Calculated properties

## LiGa [Fd-3m]
GGA-PBEsol results
atomic volume: 14.5 Å³/atom
expt.: volume 14.54 Å³/atom (diffraction)

## MoWCrN3 [P3m1]
MACE-MPA-0 (machine-learned potential) results
atomic volume: 9.6 Å³/atom

## NiIn2S4 [Fd-3m]
GGA-PBEsol results
electronic DOS in a window of about ±0.4 eV centered on the Fermi energy: 0.659 states/eV per atom
spin polarisation near the Fermi level: -27.13 %
largest atomic spin magnetic moment: 0.774 μB

## InTe [C2/m]
LDA results
atomic volume: 29.8 Å³/atom
expt.: InTe (Fm-3m): volume 29.22 Å³/atom (diffraction)

## LaBiAl2O6 [R32]
SCAN results
theoretical Eg (direct): 2.983 eV

## bismuth(III) chloride, sheet
r²SCAN results
ionization potential (IP): 8.01 eV

## cubic BaZrO3 [Pm-3m]
PET-OMAD-S (machine-learned potential) results
atomic volume: 14.6 Å³/atom
expt.: volume 14.73 Å³/atom (diffraction)

## cubic Al2PAs [F-43m, No. 216]
GGA-PBEsol results
atomic volume: 21.7 Å³/atom